Q: What does DFT (PBE) give for a two-dimensional structure of WMoSe₃S (remark: doubtful)?
A: The ionization energy is 5.46 eV.

Task: estimate the PET-OMAD-S (machine-learned potential) result for ordered Si₀.₅Ge₀.₅ [I4̄m2] (remark: without LO-TO splitting).
Answer: top optical phonon 467 cm-1
In experiments on Si0.5Ge0.5 (diamond-type random alloy, Fd-3m), the highest zone-centre phonon is 490 cm⁻¹ (film, 300 K, Raman scattering).

Task: estimate the revPBE+D3(BJ) result for Ag₂Cl [P3̄m1].
Answer: bulk modulus 69 GPa

Task: estimate the revPBE result for Pb3WS6 [Fm-3m] (remark: doubtful: it includes the strain energy of another functional's geometry).
Answer: energy of formation -0.03 eV/atom

Task: estimate the PET-OMat-S (machine-learned potential) result for LiZn [Fd3̄m].
Answer: energy of formation -0.23 eV/atom

Q: What does PET-MAD-S 1.6 (machine-learned potential) give for ordered W₀.₅Mo₀.₅N [P3m1] (biaxially strained by -2% in the (101̄0) plane)?
A: The energy relative to the unstrained cell is 12.68 meV/atom and the mean in-plane stress, positive in tension is -8.047 GPa.

Q: What does DFT (PBEsol) give for aluminum niobate [Pnc2] (biaxially strained by -1.5% in the (100) plane) (remark: without LO-TO splitting)?
A: The top optical phonon is 888 cm-1.

Task: estimate the PBE+D3(BJ) result for WMoS₂Se₂ [P6̄m2] (biaxially strained by -1% in the (0001) plane).
Answer: strain normal to the (0001) plane 0.368 %

Q: What does DFT (r2SCAN) give for tungsten triselenide [P4̄2₁m]?
A: The computed smallest direct gap is 1.112 eV.

Task: estimate the DFT (PBE) result for Ti₃InN₄ [Pm3̄m].
Answer: bulk modulus 237 GPa

Q: What does PBE+U give for K₃Na₃NiO₄ [P6₃mc]?
A: The energy of formation is -1.32 eV/atom.

Task: estimate the TASK result for ScBiO₂Te [I4mm] (biaxially strained by -3% in the (110) plane).
Answer: computed smallest direct gap 2.590 eV

Q: What does DFT (LDA) give for fcc cobalt?
A: The density of states within about 0.2 eV of the Fermi level is 1.109 states/eV per atom, the mean Fermi velocity is 3.824 10⁵ m/s, the spin polarisation near the Fermi level is -70.91 % and the largest spin moment on one atom is 1.601 μB.
When Co (cubic close-packed (fcc), nanocrystalline, Fm-3m) is measured, the ordered moment is 1.8 μB (film, 21.6 nm, for Co, 300 K, SQUID magnetometry).

Task: estimate the PW91 result for cubic perovskite barium ruthenate [Pm3̄m] (with the lattice vectors of SrRuO₃).
Answer: density of states within about 0.2 eV of the Fermi level 0.591 states/eV per atom, spin polarisation near the Fermi level 0.75 % and largest spin moment on one atom 0.868 μB

Task: estimate the DFT (PBE) result for LuAP [R3c] (remark: without LO-TO splitting).
Answer: top optical phonon 715 cm-1

Q: What does DFT (PBE) give for CoNi₂Ge₆ [I4/mmm] (biaxially strained by -0.5% in the (001) plane)?
A: The volume is 15.6 Å³/atom.

Task: estimate the PET-MAD-S 1.6 (machine-learned potential) result for cubic scandium nitride.
Answer: shear modulus (Hill average) 171.0 GPa, Young's modulus (Hill average) 400.2 GPa, elastic constant C11 423.3 GPa, elastic constant C12 91.72 GPa, elastic constant C44 174.6 GPa and Poisson's ratio (Hill average) 0.170

Q: What does r2SCAN+rVV10 give for wurtzite indium antimonide [P6₃mc]?
A: The elastic constant C44 is 17.29 GPa, the Poisson's ratio (Hill average) is 0.292, the Vickers hardness (empirical estimate) is 3.296 GPa, the longitudinal speed of sound in a polycrystal is 3.627 km/s, the transverse speed of sound in a polycrystal is 1.966 km/s and the elastic Debye temperature is 200.1 K.
When InSb (F-43m) is measured, the Poisson's ratio is 0.298 (isotropic average of measured elastic constants), the Knoop hardness is 2.2 GPa, the longitudinal speed of sound is 3.7 km/s and the transverse speed of sound is 1.91 km/s (293 K). When InSb (zincblende, F-43m) is measured, the Debye temperature is 202.5 K (from elastic constants, referred to 0 K).

Task: estimate the DFT (LDA) result for Mg₂ZnO₃ [P3̄m1] (biaxially strained by -1.2% in the (0001) plane).
Answer: static permittivity 12.3

Q: What does PW91 give for Cd₂ZnSe₃ [I4̄m2]?
A: The volume is 27.8 Å³/atom.

Task: estimate the DFT (PBEsol) result for TaWCN [R3m].
Answer: volume 10.7 Å³/atom

Task: estimate the rev-vdW-DF2 result for TaMo₂ReS₈ [Pmm2] (biaxially strained by -1.5% in the (010) plane).
Answer: volume 17.4 Å³/atom

Task: estimate the PW91 result for ReTe2 [P63/mmc].
Answer: density of states within about 0.2 eV of the Fermi level 0.846 states/eV per atom

Q: What does PET-MAD-S 1.6 (machine-learned potential) give for magnesium oxide [P4₂/mnm]?
A: The shear modulus (Hill average) is 41.81 GPa, the Young's modulus (Hill average) is 111.7 GPa, the elastic constant C11 is 132.8 GPa, the elastic constant C12 is 93.07 GPa, the elastic constant C13 is 96.11 GPa and the elastic constant C33 is 214.8 GPa.
Experimentally, MgO (Fm-3m) has a Young's modulus of 300 GPa (298 K). Experimentally, MgO (periclase, Fm-3m) has a shear modulus of 130.3 GPa (298 K, isotropic average).

Task: estimate the DFT (PBE) result for PdNi₃Ge₄ [Pm] (under 3 GPa pressure).
Answer: longest distance from Ni to its first shell of neighbours 2.865 Å and change in volume -2.164 %

Q: What does DFT (r2SCAN) give for FePt₃ [P4/mmm] (under 3 GPa pressure)?
A: The density of states within about 0.4 eV of the Fermi level is 0.698 states/eV per atom and the largest spin moment on one atom is 3.519 μB.
When FePt3 (Pm-3m) at ambient pressure is measured, the ordered moment is 3.3 μB (for Fe, neutron diffraction).

Q: What does DFT (PBE) give for Au₂SbCl [R3m]?
A: The volume is 27.8 Å³/atom.

Q: What does optB88-vdW give for 1T-HfSe2 [P-3m1] (+1.5% shear strain between [11-20] and [0001])?
A: The energy relative to the unstrained cell is 0.180 meV/atom and the shear stress is 0.155 GPa.

Q: What does vdW-DF-cx give for CuC₂N₂S₂ [P1̄] (biaxially strained by -1% in the (010) plane)?
A: The density of states within about 0.2 eV of the Fermi level is 0.303 states/eV per atom, the energy relative to the unstrained cell is 0.351 meV/atom and the mean in-plane stress, positive in tension is -0.284 GPa.

Task: estimate the DFT (r2SCAN) result for BaCo2CN [Fmmm].
Answer: computed band gap 0.00 eV

Task: estimate the LAK result for In₂Al₅P₂As₅ [R3m] (remark: doubtful: it includes the strain energy of another functional's geometry).
Answer: energy of formation -0.55 eV/atom

Q: What does hybrid DFT (HSE06) give for Pb2OS [P-4m2]?
A: The computed band gap is 0.87 eV.